Simulation summary

At the PBEsol level, orthorhombic ordered Sc0.5In0.5N (Pmc21, No. 26) shows a ΔH_f of -0.87 eV atom⁻¹.
According to HSE06, the (110) facet of cubic Fr2NiCl6 (Fm-3m, No. 225) (3.6 Å thick film) has an ionization potential (IP) of 7.32 eV.
At the PBEsol+U level, neutral interstitial H (H_i) in cubic Ti4Co7Ge6 (Im-3m, No. 229) (34-atom supercell) (remark: doubtful: the average over energy may be far from the value at the Fermi level itself, and can even change the other way) shows an electronic DOS in a window of about ±0.4 eV centered on the Fermi energy of 0.741 states/eV per atom.
According to r²SCAN+rVV10, the neutral Ti vacancy (V_Ti) (site 2 of 2) in orthorhombic Ti3Pt3GeSi2 (Imm2, No. 44) (36-atom supercell) has a net magnetic moment of the simulation cell (spin only) of 2 μB and a largest atomic spin magnetic moment of 0.125 μB.
At the WC level, the (10-11) surface of Y2Pd4Sn (R-3m) (11.6 Å film) shows a calculated E_g of 0.00 eV.
According to PBEsol, a Bi substitutional on Si (Bi_Si) (6-fold site) in monoclinic Yb3Cu4Si4 (C2/m, No. 12) (site fraction 1/12) (remark: doubtful: two programs disagree under PBEsol) has an energy of substitution of 0.58 eV.
At the LDA level, a film with its surfaces parallel to the (001) planes of Au5Zn2Ga2 (thickness: approx. 10 Å, indexing: ordered cell, substitution: Ag for outermost Au) shows a calculated E_g of 0.00 eV.
According to PBEsol, monoclinic SrZn2F6 (C2/m, No. 12) (remark: without LO-TO splitting) has an ω_max(Γ) of 457 cm^-1.
According to LDA+U, neutral interstitial H (H_i) in rhombohedral HgMnO3 (R-3, No. 148) (30-atom supercell) has a calculated largest energy gap near the Fermi level of 0.930 eV and a calculated energy gap between occupied and unoccupied states of 0.930 eV.
At the r²SCANh level, trigonal ScAgSe2 (P-3m1, No. 164) shows a calculated E_g of 1.55 eV.
At the PET-OMAD-S+D3(BJ) (machine-learned potential) level, monoclinic Ba2SI2 (C2/m, No. 12) shows a volume per atom of 38.8 A^3/atom.
According to PBEsol, rhombohedral copper indium disulfide (CuInS2) (R3m, No. 160) has a volume per atom of 20.7 A^3/atom. In the lab, CuInS2 (I-42d) shows a volume of 21.20 Å³/atom (diffraction).
At the OFR2 level, TiSn3S6Te2 (P3m1) (remark: doubtful) shows an electronic DOS in a window of about ±0.4 eV centered on the Fermi energy of 0.277 states/eV per atom.
At the PBEsol level, CrCu8 (I4/mmm) shows a B_0 of 159 GPa.
At the PBEsol level, trigonal indium antimony telluride (In3SbTe2) (P-3m1, No. 164) shows an electronic DOS in a window of about ±0.4 eV centered on the Fermi energy of 0.355 states/eV per atom.
At the PBEsol level, a film with its surfaces parallel to the (10-11) planes of Ti3In2 (parent-cubic {411} orientation, thickness of about 8 Å, with replacement of the outermost indium by aluminum) shows an avg. NN distance r_NN of 2.717 Å, a vertical height h between the lowest and highest atoms of 6.433 Å and a d_NN between a substituted site and the rest of the film of 2.634 Å.
According to PBEsol, an In substitutional on Ag (In_Ag) (next to 6 Ag, 2 Ba and 4 Zn) in monoclinic BaAg7Zn5 (Cm, No. 8) (site fraction 1/14) has a lattice constant a of 10.70 Å, a lattice parameter b of 9.479 Å, a unit-cell parameter c of 5.168 Å, a mean distance between the dopant and its 12 nearest neighbours of 2.974 Å and a ΔV/V (per-atom volumes) of 1.296 %.
At the LDA level, hexagonal Y3CBi (P63/mmc, No. 194) (remark: doubtful: it includes the strain energy of another functional's geometry) shows a ΔH_f of -0.63 eV atom⁻¹.
At the WC level, an ultrathin sheet of platinum ditelluride (PtTe2) shows an ionization potential (IP) of 4.72 eV.
According to rVV10, a sheet of GeSbTe3 (P21/m) (1 layer) has an electronic DOS in a window of about ±0.2 eV centered on the Fermi energy of 0.635 states/eV per atom.
According to HSE06, the (001) surface of LaNiAu2 (Cmcm) (11.2 Å film) (remark: doubtful: it includes the strain energy of another functional's geometry) has a surface energy γ of 1.11 J m⁻².
According to HSE06, the neutral As vacancy (V_As) in trigonal MgAs2O6 (P-31m, No. 162) (27-atom supercell, referenced to the pure elements) (remark: doubtful: it includes the strain energy of another functional's geometry) has a formation energy of 12.65 eV.
According to HSE06, the neutral Fe vacancy (V_Fe) (10-fold site) in orthorhombic HfFe5B2 (Immm, No. 71) (24-atom supercell) has an electronic DOS in a window of about ±0.4 eV centered on the Fermi energy of 0.288 states/eV per atom, a spin polarization near the Fermi level of 1.94 %, a net magnetic moment of the simulation cell (spin only) of 33.44 μB and a largest atomic spin magnetic moment of 2.800 μB.
At the PBEsol level, Cl substituting for O in CdCoC2O6 (R-3) (1 in 24) shows a calculated largest energy gap near the Fermi level of 0.882 eV and a calculated energy gap between occupied and unoccupied states of 0.000 eV.
According to PBEsol, the neutral C vacancy (Vac_C) (site 4 of 4) in monoclinic Ti5V3C4 (Cm, No. 8) (36-atom supercell) has an electronic DOS in a window of about ±0.4 eV centered on the Fermi energy of 0.759 states/eV per atom.
According to r2SCAN, a Mg substitutional on Ge (Mg_Ge) in tetragonal tungsten digermanide (WGe2) (I4/mmm, No. 139) (site fraction 1/18) has a lattice constant a of 3.320 Å, a unit-cell parameter c of 8.246 Å, a mean distance between the dopant and its 10 nearest neighbours of 2.757 Å and a ΔV/V (per-atom volumes) of 0.575 %.
According to r2SCAN, an As substitutional on Sb (As_Sb) in tetragonal CsNaSb (I4/mmm, No. 139) (site fraction 1/10) has an energy of substitution of 0.17 eV.
According to r2SCAN, a Co substitutional on Fe (Co_Fe) in tetragonal FeIr2Pt (I-4m2, No. 119) (site fraction 1/8) has an electronic DOS in a window of about ±0.4 eV centered on the Fermi energy of 0.778 states/eV per atom, a spin polarization near the Fermi level of -8.32 %, a net magnetic moment of the simulation cell (spin only) of 28.69 μB and a largest atomic spin magnetic moment of 3.365 μB.
According to PBE0, V substituting for Sn in MgSnN2 (Pna21) (1 in 8) (remark: doubtful) has a calculated largest energy gap near the Fermi level of 1.930 eV. Measurements on undoped MgSnN2 (alloy, Fm-3m) find a band gap of 2.3 eV.
At the PET-OMat-S (machine-learned potential) level, a neutral N vacancy (next to 4 W) in TiWN2 (P3m1) (32-atom cell, from the pure elements) shows a formation energy of 0.94 eV.
At the rev-vdW-DF2 level, a Hf substitutional on Y (Hf_Y) in orthorhombic MgY2Rh4P3 (C222, No. 21) (site fraction 1/6) (remark: doubtful: it includes the strain energy of another functional's geometry) shows an energy of substitution of 0.96 eV.
According to HSE03, the (10-10) facet of hexagonal CsSnBi (P63mc, No. 186) (7.9 Å thick film) has a calculated E_g of 0.00 eV.